formula, symmetry, theory, average volume per atom [Å³/atom], lab value
NiAgO2, P2/m, PET-OMAD-S (machine-learned potential), 11.3, NiAgO2 (R-3m): volume = 11.45 Å³/atom (diffraction)
Ga2InSb2, P-3m1, r2SCAN+SOC, 27.5, -
Ta2MoPd, P4/mmm, PET-MAD-S 1.6 (machine-learned potential), 16.6, -
ZnScGaSe3Te, P1, r²SCAN, 28.2, -
Zn5Hg2S6Se, Imm2, Stillinger-Weber (force field), 21.6, -
MgAg2Zn3, P6/mmm, rev-vdW-DF2, 17.3, -
Zr2Ti2BiSb, I4mm, LDA, 19.9, -
SrLuCo4Ge4, Cmmm, optPBE-vdW, 16.5, -